We ran DFT-PBEsol on a neutral carbon vacancy (next to 4 Si) in GeSi3C3Sn (space group P3m1, No. 156) (relative to the pure elements, supercell of 32 atoms) (remark: doubtful: it includes the strain energy of another functional's geometry) and found that its formation energy is -0.80 eV. Measurements on bulk ZnSnAs2 (I-42d) find a band gap of 0.7 eV. We ran hybrid DFT (HSE06) on the chalcopyrite ZnSnAs2(110) surface (space group I-42d, No. 122) (10.3 Å thick) and found that its calculated E_gap is 0.92 eV. When LaMn2Si2 (I4/mmm) is measured, the ordered moment is 2.74 μB (for Mn, 4.2 K, neutron powder diffraction). We ran DFT-PBE on LaMn2Si2 (space group I4/mmm) and found that its density of states N(E) averaged over approximately E_F ± 0.4 eV is 0.688 states/eV per atom, its electron spin polarization in an energy window around E_F is -22.54 % and its largest atomic spin magnetic moment is 1.860 μB. When MnCoPt3Ni3 (space group P-4m2) is calculated with DFT (LDA), the unit-cell parameter a is 3.621 Å and the lattice constant c is 7.366 Å.